cubic Pd7Te(110) surface in Fm-3m, cubic
functional: r²SCAN
E_surf: 1.4 J/m^2

cubic ZnSc2Se4 in Fd-3m, cubic
functional: HSE
calculated smallest direct band-gap energy Eg,dir: 1.01 eV
calculated band-gap energy (incl. SOC): 0.85 eV
experiment: band gap = 1.35 eV (powder, diffuse reflectance), band gap = 1.33 eV (powder, band-to-band photoluminescence peak)

monoclinic Ba2Cu2HfS5(31-1) surface in C2/m, monoclinic
functional: r²SCAN
E_surf: 0.4 J/m^2

triclinic Ag7Cd4ZnGe4S16 in P1, triclinic
functional: r2SCANh
magnetization M: 0.0 μB per atom

trigonal TiTeSe in P3m1, trigonal
functional: r2SCAN+D4
interlayer sliding barrier: 2.30 meV/Å^2
sliding barrier ΔE_slide (larger value if there are two inequivalent gaps): 2.30 meV/Å^2

maslovite (BiPtTe), (100) surface plane
functional: RPBE
OH adsorption energy using the revised PBE functional of Hammer, Hansen and Nørskov: 0.75 eV
OOH adsorption energy using the revised PBE functional of Hammer, Hansen and Nørskov: 4.06 eV
ΔE_OH* − ΔE_OOH* calculated with RPBE: -3.311 eV

FeSi-type ZrSb(100) surface
functional: the study of adsorption in the RPA (on RPBE's orbitals and structures)
ΔE_RPA(top − best non-top site) for CO: 0.26 eV

stannite CuZn2GaS4
functional: derived from a search for surface states (r2SCAN)
remark: may differ on a face or cut of like energy
semilocal Eg(surface)/Eg(bulk): 100 %

trigonal AlGeSe3 in P-31m, trigonal
functional: r2SCAN+rVV10
atomic volume: 23 Å³ per atom

tetragonal Cu4Si(121) surface in I4/m, tetragonal
functional: RPBE
adsorption energy of atomic nitrogen at the GGA-RPBE level: 0.90 eV

La4TeS3 in P63/mmc
functional: r2SCAN+rVV10
theoretical density: 5.93 g/cc
energy above the convex hull of competing phases: 12 meV atom⁻¹
cohesive energy (E_coh): 5.88 eV atom⁻¹
DOS at EF: 0.35 per eV per atom

anti-Ruddlesden–Popper Ca4Bi2O
functional: r²SCAN
theoretical density: 5.33 g/cc
energy above the convex hull of competing phases: -59 meV atom⁻¹
cohesive energy (E_coh): 3.98 eV atom⁻¹

L21 Co2NbGa
functional: r2SCAN+rVV10
bulk modulus: 212 GPa

CaTe in P63/mmc
functional: r2SCAN+rVV10
magnetization M: 0.0 μB per atom

tetragonal MnSn2O6 in P4_2/mnm, tetragonal
functional: r2SCAN+U+rVV10
theoretical density: 6.48 g/cc
energy above the convex hull of competing phases: 41 meV atom⁻¹

orthorhombic CuMg2GaS4 in Pmn2_1, orthorhombic
functional: r²SCAN
ΔEf: -1.2 eV atom⁻¹

CaFe2O4-type BaDy2O4
functional: r²SCAN
elongation of the Wulff polyhedron: 1.13
flatness of the equilibrium crystal shape: 1.05
proportion of the equilibrium particle surface occupied by the dominant facet type: 23 %
⟨γ⟩_Wulff: 1.08 J/m^2
formation energy of a 5 nm nanoparticle: -3.477 eV atom⁻¹
sphericity Ψ of the equilibrium particle shape: 0.934

monoclinic In31GaSe32S16 in Cm, monoclinic
functional: HSEsol
calculated band gap: 2.3 eV

hexagonal MgZr6Sn in P-6m2, hexagonal
functional: GGA-PBEsol
theoretical density: 6.64 g/cc
energy above the convex hull of competing phases: 5 meV atom⁻¹
DOS at EF: 0.49 per eV per atom

YSc3O6 in Ia-3, carriers: electrons
functional: HSE06 with spin-orbit coupling where it matters, over all directions
effective mass of electrons: 1.06 m0

monoclinic K3Ca2SbO6 in C2/m, monoclinic
functional: r2SCAN+rVV10
theoretical density: 3.85 g/cc
energy above the convex hull of competing phases: -40 meV atom⁻¹
cohesive energy (E_coh): 4.58 eV atom⁻¹

monoclinic LaSb3Se6 in P2_1/m, monoclinic
functional: HSE
ΔEf: -0.8 eV atom⁻¹

cubic FeNi7(111) surface in Fm-3m, cubic
functional: r²SCAN
r²SCAN adsorption energy E_ads of molecularly adsorbed CO2: -0.17 eV

tetragonal BaCaTi2O6 in I4mm, tetragonal
functional: r²SCAN
ΔEf: -3.4 eV atom⁻¹

rhombohedral W6Mo in R-3, rhombohedral
functional: RPBE
CO adsorption energy using the revised PBE functional of Hammer, Hansen and Nørskov: -1.553 eV

orthorhombic Mg2HgS3 in Cmc2_1, orthorhombic
functional: r²SCAN
bulk modulus: 59 GPa

orthorhombic LaIrO3 in Pnma, orthorhombic
functional: r²SCAN
atomic volume: 13 Å³ per atom

monoclinic Sr7CaTa16O48 in Cm, monoclinic
functional: r2SCANh
atomic volume: 13 Å³ per atom

ZnGeSbAs in Cc
functional: the study of doping limits (r2SCAN+rVV10, against HSE06's band edges)
n-type dopability limit below the conduction-band minimum (CBM): 0.27 eV
p-type Fermi-level pinning energy above the valence-band maximum: -0.45 eV

tetragonal AgCu2PSe4 in P-42m, tetragonal
functional: HSE
magnetization M: 0.0 μB per atom

tetragonal Ti2NbZn in I4/mmm, tetragonal
functional: r²SCAN
remark: the magnetic order is undecided
magnetization M: 0.2 μB per atom

YSc2S4 in C2/m
functional: r²SCAN
elastic shear modulus: 46 GPa
Young modulus: 112 GPa